DFT results

formula	symmetry	system	theory	remark	result	lab value
NaSrIn3P4	P-43m	under biaxial strain of +3% in the (001) plane	HSE	-	computed band gap 0.71 eV	-
nickel germanide	P6_3/mmc	-	GGA-PBE	-	volume 14.2 Å^3/atom	NiGe (Pnma): volume 13.40 Å³/atom (diffraction)
CaSnO3	Pm-3m	on the lattice of PbSnO3	HSE06@PBE	-	computed band gap 3.00 eV	unstrained CaSnO3 (orthorhombic perovskite): band gap 4.4 eV
ordered Sn0.2Si0.8C	I-4m2	under biaxial strain of +0.75% in the (100) plane	GGA-PBE	doubtful	orientationally averaged effective hole mass (harmonic average) 0.535 mₑ	-